Calculated properties

HSE06@PBE run on Bi2Se3 [Pnma], (001) surface, 11.4 Å film finished: calculated Eg^dir = 1.773 eV [measured: bulk Bi2Se3 (rhombohedral, R-3m): band gap 0.3 eV (single crystal)]
HSE06@PBE run on InAl2PAs2 [I-4m2], (100) surface, 8.1 Å film finished: calculated Eg^dir = 2.108 eV
RPBE run on (10-10)-oriented 2H-AlN surface, d_slab = 10.8 Å finished: calculated Eg^dir = 2.761 eV [measured: bulk AlN (adamantine, P63mc): band gap 6.2 eV (300 K)]
HSE06@PBE run on (001)-oriented GeSi3 surface [C2/m], 13.4-Å-thick slab passivated with hydrogen finished: calculated Eg^dir = 1.823 eV
PBE+D3(BJ) run on indium aluminum arsenide In2AlAs3 [P3m1] (remark: doubtful: the gap is so narrow that the bands may be crossed or inverted) finished: calculated Eg^dir = 0.035 eV
HSE06@PBE run on magnesium zinc oxide MgZnO2 [Cm], (010) surface, d_slab = 4.9 Å finished: calculated Eg^dir = 3.882 eV [measured: MgZnO2 (alloy, P63mc): band gap 4.5 eV (film)]
DFT-PBEsol run on AlNbO4 [P21], (100) surface, 9.7 Å film finished: calculated Eg^dir = 2.550 eV
PBE0@PBE run on cooperite (PtS), (101) surface, d_slab = 12.2 Å finished: calculated Eg^dir = 2.169 eV [measured: PtS (tetragonal, B17, P42/mmc): band gap 0.64 eV (polycrystal, thermal gap, p-type)]
DFT-HSE06 run on (11-20)-oriented Ga3PAsSb surface [P3m1], d_slab = 4.1 Å finished: calculated Eg^dir = 2.350 eV
LDA (VWN) run on rhombohedral WS2, 2D sheet, 3L finished: calculated Eg^dir = 1.743 eV [measured: bulk WS2 (3R, R3m): smallest direct gap 2.06 eV (77 K, A exciton transition energy, exciton binding not added)]
DFT-r2SCAN run on (11-20)-oriented Ga4AlN3P2 surface [R3m], d_slab = 6.8 Å finished: calculated Eg^dir = 1.636 eV
rev-vdW-DF2 run on tin platinum selenide SnPtSe4 [P21/m] finished: calculated Eg^dir = 0.250 eV
DFT (LDA) run on MgCd3HgTe5 [Imm2], (100) surface, 9.4 Å film finished: calculated Eg^dir = 1.303 eV
DFT-r2SCAN run on lead tin oxide Pb3SnO4 [Pm] finished: calculated Eg^dir = 1.965 eV
DFT (LDA) run on AlAs [Pa-3] finished: calculated Eg^dir = 0.308 eV [measured: AlAs (F-43m): smallest direct gap 3.02 eV (300 K)]
DFT-r2SCAN run on gallium aluminum nitride Ga5AlN6 [P31m] finished: calculated Eg^dir = 2.718 eV